Simulation summary

Calculations on WCl6 (tungsten(VI) chloride) (No. 148) with PET-OMATPES (a learned potential that was trained on r²SCAN), at its own relaxed structure and not DFT's yield a V/N of 27.7 Å3/atom. In experiments on WCl6 (R-3), the volume is 25.50 Å³/atom (diffraction).